Calculated properties

At the r2SCAN meta-GGA level, Sc10Zr2Co4N [P-1] (no spin) shows a volume of 18.9 Å³ per atom.

According to r2SCAN+rVV10, Li2Pd3AuH3 [P-62m] has a density of 8.65 g/cm³, an energy above competing phases of 283 meV/atom, a cohesive energy of 3.13 eV/atom and a states at Fermi level of 0.19 per eV per atom.

In the lab, Fe3(PO4)2 (P21/c) shows a volume of 11.48 Å³/atom (10 K, diffraction). According to r2SCAN+U, sarcopside-type iron(II) orthophosphate has a volume of 11.7 Å³ per atom.

At the r2SCAN+U level, LuWO4 [P2/c] shows a density of 9.93 g/cm³ and an energy above competing phases of 9 meV/atom.

At the r2SCAN meta-GGA level, beta-gallium monosulfide shows a shear modulus of 17 GPa and a Young's modulus of 42 GPa.

According to r2SCAN meta-GGA, interstitial H in V5N6 [P63/mcm] has a binding energy of one added H atom of -0.39 eV, a volume that one added H atom takes up of 3.1 Å³ and a change of the cell's net moment with one H atom added of 1.17 μB.

At the HSE06 hybrid DFT level, Rb3SrIO6 [R3] shows a calculated least direct gap of 3.75 eV.

Experiment gives V2O5 (Pmmn) a formation enthalpy of -1551 kJ/mol (powder, 298 K, standard enthalpy quoted from the CRC Handbook). According to r2SCAN+rVV10, shcherbinaite (divanadium pentoxide) has an energy of formation of -2.49 eV per atom.

According to r2SCAN meta-GGA, HfSi5N8 [C2/m] has an energy of formation of -1.32 eV per atom.

According to r2SCAN meta-GGA, YPdCu4(110) [F-43m] has a surface energy of 1.63 J/m².

According to r2SCAN meta-GGA, LiCu5As2S8 [Pm] has a net moment of 0.00 μB per atom.

According to r2SCAN+rVV10, PbGa7O9F7 [P2] has a density of 6.11 g/cm³, an energy above competing phases of 84 meV/atom and a cohesive energy of 4.56 eV/atom.

According to r2SCAN+rVV10, W7HgTeSe [P4/nmm] has a calculated band gap of 0.00 eV.

At the r2SCAN meta-GGA level, LiIn5Se8 [P-42m] shows an electronic permittivity by r2SCAN of 6.57.

According to HSE06 hybrid DFT, Nd2SmPa3O12 [P-3m1] (remark: 4f levels left out) has a calculated band gap of 5.01 eV.

At the r2SCAN meta-GGA level, Co2GeSi3 [R-3m] shows a density of 5.85 g/cm³, an energy above competing phases of 76 meV/atom, a cohesive energy of 4.84 eV/atom and a states at Fermi level of 0.34 per eV per atom.